{"compound": "Ca3AlAsO3", "space_group": "P63/mmc", "method": "LDA", "hole eff. mass (directional harmonic avg.) [m_e]": 0.508}
{"compound": "BiLaNa₂Te₃S", "space_group": "Pm, no. 6", "method": "PBEsol", "transverse wave speed cT in a polycrystalline solid [km/s]": 1.696, "Debye temperature from elastic constants [K]": 179.6}
{"compound": "germania (GeO₂)", "space_group": "Pna2₁, no. 33", "method": "PET-OMAD-S (machine-learned potential)", "isotropic average of the lattice thermal conductivity tensor at 300 K [W/mK]": 6.847, "average lattice thermal conductivity of the isotopically pure crystal at 300 K [W/mK]": 6.915, "experiment": "GeO2 (P42/mnm): thermal conductivity = 52.9 W/(m K) (film, 1100 nm, along c, 300 K, time-domain thermoreflectance)"}
{"compound": "FeAu₃ intermetallic", "space_group": "Pmmn, no. 59", "method": "r²SCAN-L", "net magnetic moment μ [μB per atom]": 0.80, "experiment": "FeAu3 (alloy, Fm-3m): saturation moment per atom = 0.725 μB"}